DFT (PBE) run on ordered CuAl0.5Ga0.5S2 in I-4 finished: mixing energy relative to CuGaS2 and CuAlS2 in the I-42d structure = 1.436 meV per atom
DFT (PBEsol) run on wurtzite AlN in P63mc finished: average volume per atom = 10.5 A^3/atom; vs experimental value: volume 10.43 Å³/atom (diffraction)
SevenNet-l3i5 (machine-learned potential) run on ordered Hg0.5Zn0.5Te in P3m1 finished: average volume per atom = 33.2 A^3/atom
DFT (PBE) run on Li2Co3NbO8 in R-3m, magnesium-for-cobalt substitution (Mg_Co), 1-in-6 replacement finished: length of lattice vector a = 5.839 Å, cell parameter along the c axis = 14.25 Å, average distance from the dopant site to its 6 nearest neighbors = 2.073 Å, change in cell volume per atom = 2.087 %